Q: What does r2SCAN give for orthorhombic La2O3 (lanthanum oxide) [Pnma, orthorhombic]?
A: The density is 6.83 g/cm³, the energy above competing phases is 75 meV/atom and the cohesive energy is 6.88 eV/atom.
In the lab, La2O3 (P-3m1) shows a density of 6.51 g/cm³ (approximate) and a cohesive energy of 7.03 eV per atom (with the zero-point motion left in, extrapolated to 0 K, from enthalpies of formation and atomisation).

Q: What does r2SCAN give for monoclinic CsBeVS3 [P2_1/m, monoclinic]?
A: The density is 3.54 g/cm³, the energy above competing phases is 32 meV/atom and the cohesive energy is 4.31 eV/atom.

Task: estimate the r2SCAN+U result for CaMn2Fe14O24 [C2/m].
Answer: density 4.70 g/cm³ and energy above competing phases 54 meV/atom

Q: What does r2SCAN give for orthorhombic Ti2NbAl?
A: The net moment is 0.00 μB per atom.

Q: What does r2SCAN+rVV10 give for rhombohedral CoAu2Mo2Te5 [R-3m, rhombohedral]?
A: The density is 9.01 g/cm³, the energy above competing phases is 130 meV/atom, the cohesive energy is 3.80 eV/atom and the states at Fermi level is 0.30 per eV per atom.

Q: What does r2SCAN+U give for CsCuF4 [C2/c]?
A: The calculated band gap is 2.07 eV.

Task: estimate the r2SCAN+U result for SrMnO2(SO4) [P21/c].
Answer: largest atomic moment 2.53 μB, magnetisation 0.00 T and lead of parallel spins over the best other order -5 meV per magnetic atom

Q: What does r2SCAN+U give for LiFeO2 [Pmmn]?
A: The bulk modulus is 136 GPa.
When LiFeO2 (disordered rock salt, Fm-3m) is measured, the bulk modulus is 152.8 GPa (300 K, synchrotron powder XRD).

Q: What does r2SCAN give for a (100) slab of orthorhombic CsSrI3 (cesium strontium iodide) [Pnma, orthorhombic]?
A: The surface energy is 0.19 J/m².

Q: What does r2SCAN+rVV10 give for triclinic MgSiO2(CO3) [P1, triclinic]?
A: The density is 2.45 g/cm³, the energy above competing phases is 140 meV/atom and the cohesive energy is 5.99 eV/atom.

Task: estimate the r2SCAN result for La3Nb2Ge2 [P4/mmm].
Answer: energy of formation -0.52 eV per atom

Q: What does r2SCAN give for monoclinic YCuS2 [P2_1/c, monoclinic]?
A: The density is 4.84 g/cm³, the energy above competing phases is -9 meV/atom and the cohesive energy is 5.09 eV/atom.